Compound & Symmetry & Functional & r2SCAN+U volume at 300 K including vibrational effects [A^3/atom] & experiment \\
\hline
cubic iron orthogermanate & Fd$\bar{3}$m & r²SCAN+U, at 300 K with vibrations & 10.83 & volume = 10.63 Å³/atom (diffraction) \\